Simulation summary

With PBE0, we obtain for In5AlP4Sb2 in P3m1, trigonal (+0.75% [1-100] uniaxial strain) (remark: doubtful) a calculated bandgap of 0.35 eV. Calculations on ordered PdIn0.5Ga0.5 in Cmmm, orthorhombic with HSE06 yield an atomic volume of 16.0 Å³ per atom. Calculations on Ni2B in I4/mcm (-1% biaxial strain in the (001) plane) with HSE06 yield an atomic volume of 8.4 Å³ per atom. Measurements on unstrained Ni2B (I4/mcm) find a volume of 8.82 Å³/atom (diffraction). With PBEsol, we obtain for TaV2N3 in P63mc a ΔHf of -0.92 eV atom⁻¹.